compound; symmetry; system; theory; remark; result; expt.
TaMo4; -; (0001) film, about 14 Å thick ({111} on the underlying cubic axes); PBEsol; -; work function Φ 4.06 eV; -
NbMo(110) surface; No. 221; 11.4 Å film; PET-OMat-S (machine-learned potential); -; surface energy σ 2.53 J m⁻²; -
CaAl2Ga2O7; No. 2; -; PBE; -; conduction-band effective mass 0.40 m_0; -
CsLiTeO4(100) surface; No. 82; 6.0 Å film; PBE; -; computed direct band gap 3.078 eV; -
wurtzite aluminum nitride(10-10) surface; -; 10.7 Å film; r2SCAN+D3(BJ); doubtful: it includes the strain energy of another functional's geometry; surface energy σ 2.71 J m⁻²; -
MnFeNi2; Pmmm; (110) surface, 8.0 Å film; MEAM (force field); not the ground state; surface energy σ 1.74 J m⁻²; -
In2AlN3; No. 36; -; PW91; -; computed direct band gap 1.115 eV; -
Zn3SSe2; No. 186; -; RPBE; -; E_f -0.66 eV per atom; -
ordered GaP0.6As0.4; No. 8; neutral Ga vacancy (site 1 of 5), 30-atom cell; rSCAN; doubtful: the moment doesn't fit the electron count, so bands are partly filled on this k-mesh; "total magnetic moment per cell 0.556 μB; largest atomic spin magnetic moment 0.072 μB"; -
ordered Ge0.125Si0.875; No. 160; Co replacing Si (site 7 of 7), 1 in 28; PBE; doubtful: the moment doesn't fit the electron count, so bands are partly filled on this k-mesh; computed energy gap between occupied and unoccupied states 0.000 eV; -
ordered Hf0.5Ti0.5O2; No. 119; -; LDA; -; V/N 12.3 Å3/atom; -
cubic potassium fluorosilicate(110) surface; -; 11.5 Å film; PBE+D3(BJ); doubtful: it includes the strain energy of another functional's geometry; surface energy σ 0.31 J m⁻²; -
TaMo2SnSe3S5; P3m1; -; LDA; -; computed band gap 0.00 eV; -
hexagonal lanthana; -; -; HSE06@PBE; -; computed direct band gap 5.816 eV; La2O3 (C-form, Ia-3): optical gap = 5.6 eV (film, onset of strong absorption, UV absorption edge)
LaLuTa2O8; No. 3; -; PBEsol; -; V/N 12.7 Å3/atom; -
In2Sc2Cd2O7N; No. 8; close pair; MACE-MPA-0+D3(BJ) (machine-learned potential); -; pair interaction energy E_int (negative values indicate attraction) -0.855 eV; -
ScGa2Al3N6; Cm; -; PBE; -; "computed widest band gap in the vicinity of the Fermi level 3.172 eV; computed energy gap between occupied and unoccupied states 3.172 eV"; -
Ga3N2P; P63mc; -; PBEsol; -; "lattice parameter along the a axis 3.384 Å; cell length c 16.93 Å"; -
wurtzite gallium(III) phosphide; -; -; PBEsol; -; computed direct band gap 1.299 eV; GaP (P63mc): band gap = 2.19 eV (nanostructure, film, 10 K, photoluminescence excitation)
Sc2AlN3; P-3m1; neutral Al vacancy, 24-atom cell; r2SCAN; doubtful: the moment doesn't fit the electron count, so bands are partly filled on this k-mesh; "total magnetic moment per cell 1.959 μB; largest atomic spin magnetic moment 0.223 μB"; -
MoReS2Te2; No. 44; neutral S vacancy (next to 1 Mo and 2 Re), 24-atom cell; r2SCAN; -; "average outward displacement of the defect's nearest neighbors -0.032 Å; maximum atomic displacement in the host lattice 0.096 Å"; -
body-centered cubic potassium metal(001) surface; -; 7.8 Å film; WC; doubtful: it includes the strain energy of another functional's geometry; surface energy σ 0.12 J m⁻²; K (bcc, Im-3m): mean surface energy = 0.149 J/m²
rock-salt sodium fluoride(001) surface; -; 6.9 Å film; PBEsol; -; ionization potential 6.80 eV; -
CaAgP; No. 189; -; PBEsol; -; V/N 19.1 Å3/atom; volume = 19.93 Å³/atom (diffraction)